First-principles data

formula  symmetry  case  method  volume [Å^3/atom]  measured
MgO2Zn  I41/amd, tetragonal  -  DFT-PBEsol  9.5  -
GaInN2  R3m, rhombohedral  +1.5% uniaxial strain along [0001]  DFT-PBEsol  13.5  -
B2 cobalt aluminide  -  -0.5% biaxial strain in the (001) plane  DFT-r2SCAN  11.2  -
Al2Cu  Immm, orthorhombic  -  DFT-r2SCAN  14.2  Al2Cu (I4/mcm): volume 14.96 Å³/atom (diffraction)